Computed values

When FeNi2 (space group I4/mmm) is calculated with LDA, the net moment is 1.19 μB per atom. When FeNi2 (alloy, Fm-3m) is measured, the saturation moment per atom is 1.444 μB (2 K, SQUID). We ran PBEsol on rhombohedral neodymium oxyfluoride (space group R-3m) and found that its net moment is 1.00 μB per atom. We ran rVV10 on Mn2CoS6 (space group C2/m) and found that its net moment is 0.59 μB per atom. When Tl2VCl5F (space group I4mm) is calculated with r2SCAN, the net moment is 0.11 μB per atom. When the (001) face of NaRuBi2O6 (space group P21/c) (16.0 Å film) is calculated with r2SCAN (remark: not the ground state; doubtful: two programs disagree under PBEsol), the net moment is 0.30 μB per atom. When the (110) surface of Zr5VRu4 (space group P4/mmm) (9.1 Å film) is calculated with PBEsol (remark: doubtful), the net moment is 0.04 μB per atom. We ran r2SCAN on YFe6Si6 (space group P6/mmm) and found that its net moment is 0.93 μB per atom. When the (100) face of Ni4ZnO5 (space group C2/m) (12.8 Å film) is calculated with HISS (remark: not the ground state), the net moment is 0.67 μB per atom. When HoTlSe2 (space group R-3m) is calculated with HISS, the net moment is 1.00 μB per atom. We ran rVV10 on a sheet of MnNiSTe (space group R3m) (1 layer) and found that its net moment is 0.84 μB per atom. When Sc8CoAu5Cu2 (space group I4/mmm) is calculated with PBEsol, the net moment is 0.02 μB per atom. We ran MS-PBEl on V3S4 (space group C2/m) and found that its net moment is 0.29 μB per atom.